Simulation summary

We ran vdW-DF-C09 on GaCu$_2$Ba (R$\bar{3}$m) and found that its calculated bandgap energy is 0.00 eV.

When YPd2Al3 (P6/mmm) is calculated with PET-OMat-S (machine-learned potential), the Hill-averaged shear modulus G$_H$ is 58.64 GPa, the polycrystalline Young's modulus (Hill) is 149.9 GPa, the elastic stiffness c11 is 178.7 GPa, the elastic stiffness c12 is 65.96 GPa, the elastic stiffness c13 is 79.55 GPa and the elastic stiffness c33 is 213.4 GPa.

When ZnHg$_2$MgSe$_4$ (R3m) is calculated with HSE, the calculated bandgap energy is 0.98 eV.

When HgBaKSb (P$\bar{4}$3m) is calculated with HSE (remark: doubtful: it includes the strain energy of another functional's geometry), the E$_{form}$ is -0.73 eV atom⁻¹.

When ZnSc$_2$YN (P4/mmm) is calculated with MACE-MPA-0 (machine-learned potential), the bulk modulus is 94 GPa.

As measured, unstrained GeN2 (Pa-3) has a = 4.67 Å. When pyrite-type GeN$_2$ (uniaxial [111] strain of -3%) is calculated with HSE, the cell parameter a is 4.624 Å, the density ρ is 6.765 g/cm³, the mean nearest-neighbor separation is 1.617 Å, the shortest Ge nearest-neighbour distance is 1.976 Å, the longest Ge bond length in the first coordination shell is 1.998 Å and the mean transverse normal strain is 0.446 %.

We ran GGA-PBEsol on FeCo2Rh (Pnma) and found that its E$_{form}$ is 0.08 eV atom⁻¹.

We ran DFT-LDA on PdYP (P$\bar{6}$m2) (remark: doubtful: it includes the strain energy of another functional's geometry) and found that its E$_{form}$ is -1.32 eV atom⁻¹.

We ran vdW-DF2 on ZrNi2In5 (I4/mmm) (+1% biaxial strain in the (001) plane) and found that its volume per atom is 21.5 Å^3/atom.

We ran GGA-PBEsol on Rh$_3$Zn$_3$Ti$_2$ (R$\bar{3}$m) and found that its electronic DOS in a window of about ±0.2 eV centered on the Fermi energy is 1.004 states/eV per atom.

When SrAu5Zn (I-4m2) is calculated with GGA-PBEsol, the E$_{form}$ is -0.41 eV atom⁻¹.

We ran r²SCAN on Zn$_4$HgS$_2$Te$_3$ (R3m) and found that its volume per atom is 26.1 Å^3/atom.

When Pd2AgCu3 (Fddd) is calculated with BEEF-vdW, the electronic DOS in a window of about ±0.4 eV centered on the Fermi energy is 0.364 states/eV per atom and the E − E(I4/mmm) is 27.17 meV atom⁻¹.

We ran DFT-LDA on TiTa (Pmmn) (on the lattice of TiMo) and found that its electronic DOS in a window of about ±0.2 eV centered on the Fermi energy is 1.482 states/eV per atom.

We ran SevenNet-l3i5 (machine-learned potential) on La2Y4Li5Ag (I4/mmm) and found that its volume per atom is 26.7 Å^3/atom.

We ran SevenNet-0 (machine-learned potential) on AlPtAgTi (I$\bar{4}$m2) and found that its lowest zone-center optical phonon frequency (negative if imaginary) is 45.38 cm^-1.

We ran MS0 on Pd$_4$FeSc$_5$ (P4/mmm) and found that its E$_{form}$ is -0.83 eV atom⁻¹.

When strontium trisulfide (SrS$_3$) (P$\bar{4}$2$_1$m) is calculated with GGA-PBEsol (remark: without LO-TO splitting), the highest optical phonon frequency at Γ is 450 cm^-1.

When InCr$_6$P (Pm$\bar{3}$) is calculated with MS1, the electronic DOS in a window of about ±0.2 eV centered on the Fermi energy is 0.697 states/eV per atom.

When Zn$_4$S$_2$SeTe (Pm) ((001) plane strained biaxially by -2.4%) is calculated with Stillinger-Weber (force field), the total energy per atom referenced to zero strain is 12.67 meV atom⁻¹ and the ⟨σ$_∥$⟩ (tension positive) is -3.751 GPa.

We ran HSE on aluminium vanadate (AlVO$_4$) (Cmcm) and found that its cell parameter a is 5.487 Å, its lattice parameter b is 8.090 Å, its cell length c is 5.838 Å, its density ρ is 3.638 g/cm³ and its mean nearest-neighbor separation is 1.728 Å.

When Rb$_3$CsP$_2$I$_{10}$ (Pmm2) is calculated with r²SCAN, the density ρ is 3.855 g/cm³, the mean nearest-neighbor separation is 3.018 Å, the cell parameter a is 8.506 Å, the lattice parameter b is 8.519 Å, the cell length c is 10.23 Å and the mean distance between the I site and its first-shell neighbors is 2.754 Å.

We ran WC on Pb2SiGe2 (Cm) (remark: doubtful: it includes the strain energy of another functional's geometry) and found that its E$_{form}$ is 0.28 eV atom⁻¹.

When Gd$_4$Rb$_3$CsO$_8$ (R$\bar{3}$m) is calculated with GGA-PBEsol (remark: without LO-TO splitting), the highest optical phonon frequency at Γ is 485 cm^-1.